Simulation summary

scandium niobium nitride Sc2NbN3 (space group #62) / r2SCAN / plasma frequency 5.28 eV / rms Fermi velocity 6.73 ×10⁵ m/s / resistivity times mean free path 12.4 ×10⁻¹⁶ Ω m² / lowest plasma frequency 3.84 eV / highest plasma frequency 6.32 eV / resistivity times mean free path along best axis 9.24 ×10⁻¹⁶ Ω m²
C22H24N4O10 (space group #2) / r2SCAN+rVV10 / electrons per atom (filled shells, N 2p) 3.0 / band centre from the valence band top (filled shells, N 2p) -4.19 eV
neptunium plutonium oxide NpPuO4 (space group #166) / r2SCAN+U / site moments (Np) 2.67 μB / site moments (Pu) 3.68 μB
Sc3RhAl3Sn2 (space group P-62m) / r2SCAN / states at the Fermi level 0.30 per eV per atom
cerium indium plutonium selenide CeIn2PuSe4 (space group #10) / r2SCAN+rVV10 / magnetic moment 0.00 μB per atom
EuI2 (europium(II) iodide) (space group #62) / r2SCAN+rVV10 / formation energy -1.86 eV per atom; vs observed: EuI2 (P21/c): formation enthalpy -574.6 kJ/mol (298 K, Knudsen effusion)
Sc-Au-Zn compound ScAuZn11 (space group #12) / r2SCAN / interband ε2 (3 eV) 22 / interband ε2 (5 eV) 4.2
Rb-Li-Ga-Bi compound Rb2LiGaBi2 (space group #72) / r2SCAN+rVV10 / energy above hull 0.0 meV/atom / cohesive energy 2.40 eV/atom / density 5.48 g/cm³ / formation energy with spin-orbit coupling -0.486 eV/atom
Ti6NbSb (space group Amm2) / r2SCAN / magnetic moment 0.00 μB per atom
MgCoCl4·8H2O (space group #2) / r2SCAN+U+rVV10 / mean Bader basin volume (Mg) 4.6 Å³ / mean Bader basin volume (Co) 10.0 Å³ / mean Bader basin volume (O) 17.2 Å³ / mean Bader basin volume (H) 2.1 Å³ / mean Bader basin volume (Cl) 29.8 Å³
Sr-Ca-Ru compound SrCaRu (space group #12) / r2SCAN+rVV10 / elastic constant (C44) 17.1 GPa / elastic constant (C55) 13.8 GPa / elastic constant (C66) 9.1 GPa / elastic constant (C15) 3.9 GPa / elastic constant (C25) -3.3 GPa / elastic constant (C35) -2.8 GPa
potassium cobalt selenide K2CoSe2 (space group #72) / r2SCAN+rVV10 / quadrupole coupling size (Co) 11.8 MHz / highest NQR line (Co) 2.29 MHz / field gradient Vzz (Se) -9.38 ×10²¹ V/m² / field gradient's asymmetry (Se) 0.13